Calculated properties

* MgHgTeSe (Pmm2, orthorhombic): WC V/N 30.6 Å^3/atom
* thortveitite-type Zn$_2$P$_2$O$_7$: HSE V/N 10.9 Å^3/atom; vs observed: Zn2P2O7 (C2/c): volume 11.02 Å³/atom (350 K, diffraction)
* In$_3$AlPSb$_3$ (P3m1, trigonal): LDA V/N 30.1 Å^3/atom
* InBrI$_2$ (P-1, triclinic): rVV10 V/N 41.3 Å^3/atom
* intermetallic BaNiCu (P-6m2, hexagonal): r²SCAN V/N 23.0 Å^3/atom
* CdZn$_3$Se$_3$Te (Pmm2, orthorhombic): Stillinger-Weber (force field) V/N 25.4 Å^3/atom
* ZrZnIn2 (P4/mmm): r²SCAN V/N 20.0 Å^3/atom
* Zn$_4$SeSPo$_2$ (I-4, tetragonal): r²SCAN V/N 25.9 Å^3/atom